DFT results

rhombohedral Ta2Nb2TiC5 (space group R3m), vanadium substitutional on niobium (site 2 of 2), 1 in 8 by r2SCAN meta-GGA -> a 3.136 Å, cell length c 38.34 Å, average distance from the impurity site to the 6 nearest atoms 2.177 Å, volume change per atom -0.942 %
orthorhombic potassium metaniobate, Hf_K, 16.7% Hf by r2SCAN meta-GGA -> a 3.999 Å, length of lattice vector b 5.634 Å, cell length c 5.718 Å, average distance from the impurity site to the 12 nearest atoms 2.647 Å, volume change per atom -1.014 %
triclinic Ge7Si5C4 (space group P1), P_C (site 1 of 4), 1 in 8 by r2SCAN meta-GGA -> a 3.607 Å, length of lattice vector b 6.294 Å, cell length c 12.25 Å, average distance from the dopant site to its nearest neighbor 1.902 Å, volume change per atom 3.984 %
Zr2CrIr2CuAl2 (space group P-4m2), Mn substituting for Ir (site 2 of 2), 1 in 8 by r2SCAN meta-GGA (remark: doubtful) -> a 4.397 Å, cell length c 6.449 Å, average distance from the impurity site to the 8 nearest atoms 2.661 Å, volume change per atom -1.000 %
tetragonal Mg5ZnO6 (space group P4/mmm) by HSE06 hybrid DFT -> a 2.981 Å, cell length c 12.64 Å
trigonal CoPd (space group P3m1), Zn_Co (site 1 of 6), 5.56% Zn by r2SCAN meta-GGA -> a 2.668 Å, cell length c 25.57 Å, average distance from the impurity site to the 12 nearest atoms 2.620 Å, volume change per atom 0.561 %
tetragonal tungsten hemiboride (space group I4/mcm) by r2SCAN meta-GGA -> a 5.562 Å, cell length c 4.757 Å [measured: a = 5.564, c = 4.74 Å (tabulated value quoted from Samsonov et al.)]
tetragonal manganese aluminum (space group P4/mmm), In_Al, 1 in 16 by DFT (PBEsol) -> a 2.739 Å, cell length c 3.456 Å, average distance from the impurity site to the 12 nearest atoms 2.696 Å, volume change per atom 1.783 %
rhombohedral strontium hafnium oxide (space group R-3c), Nb_Hf, 1 in 6 by r2SCAN meta-GGA -> a 5.805 Å, cell length c 13.99 Å, average distance from the impurity site to the 6 nearest atoms 2.049 Å, volume change per atom -0.667 %
tetragonal MnIr2Al3 (space group P4/mmm) by r2SCAN meta-GGA -> a 2.926 Å, cell length c 9.486 Å
tetragonal Sr3Sc2Cu2O5Se2 (space group I4/mmm), Bi_Se, 1 in 4 by r2SCAN meta-GGA -> a 4.110 Å, cell length c 27.41 Å, average distance from the impurity site to the 4 nearest atoms 2.651 Å, volume change per atom 3.269 %
tetragonal Sr2Pd4Zn3In (space group P-4m2) by r2SCAN meta-GGA -> a 4.344 Å, cell length c 10.84 Å
tetragonal RuCoCu2 (space group P4/mmm) by DFT (PBEsol) -> a 2.493 Å, cell length c 7.600 Å, volumetric mass density 10.10 g/cm3, average nearest-neighbor distance 2.493 Å, min. internuclear distance 2.493 Å
enargite Cu3AsS4, Sb_S (site 2 of 3), 1 in 16 by r2SCAN meta-GGA -> a 7.395 Å, length of lattice vector b 6.467 Å, cell length c 6.211 Å, average distance from the impurity site to the 4 nearest atoms 2.517 Å, volume change per atom 2.602 %
triclinic Bi3O5 (space group P-1) by HSE06 hybrid DFT -> a 5.762 Å, length of lattice vector b 6.694 Å, cell length c 8.082 Å
ZnIr2Sn2 (space group P-3m1) by r2SCAN meta-GGA -> a 4.360 Å, cell length c 5.492 Å
Pt2CuAl3 (space group P-4m2), Ni substituting for Pt, 1 in 8 by r2SCAN meta-GGA -> a 4.113 Å, cell length c 5.840 Å, average distance from the impurity site to the 8 nearest atoms 2.421 Å, volume change per atom -1.749 %
WMoO4 (space group P-6m2), under +2% of biaxial strain in the (0001) plane by rev-vdW-DF2 -> a 2.881 Å, cell length c 9.927 Å
trigonal VWN2 (space group P3m1), Ti_V (site 3 of 3), 1 in 12 by r2SCAN meta-GGA -> a 2.814 Å, cell length c 16.51 Å, average distance from the impurity site to the 6 nearest atoms 2.124 Å, volume change per atom 0.437 %
cubic AuIn2 (space group Fm-3m) by r2SCAN meta-GGA -> a 6.566 Å [measured: a = 6.52 Å (fluorite, 298 K)]
rhombohedral Ti3VCN3 (space group R3m) by r2SCAN meta-GGA -> a 2.980 Å, cell length c 29.25 Å, volumetric mass density 5.503 g/cm3, average nearest-neighbor distance 2.093 Å, min. internuclear distance 2.058 Å
orthorhombic YGa4Al (space group Pmma), Ni_Al, 1 in 4 by r2SCAN meta-GGA -> a 5.953 Å, length of lattice vector b 4.175 Å, cell length c 8.839 Å, average distance from the impurity site to the 12 nearest atoms 2.920 Å, volume change per atom -0.974 %
cubic TiCu2Al (space group Fm-3m), Nb_Cu, 1 in 16 by r2SCAN meta-GGA -> a 6.024 Å, average distance from the impurity site to the 8 nearest atoms 2.666 Å, volume change per atom 2.199 %
tetragonal YScIn6 (space group P4/mmm), Cd_In (next to 8 In and 4 Y), 1 in 24 by r2SCAN meta-GGA -> a 4.552 Å, cell length c 9.088 Å, average distance from the impurity site to the 12 nearest atoms 3.239 Å, volume change per atom -0.477 %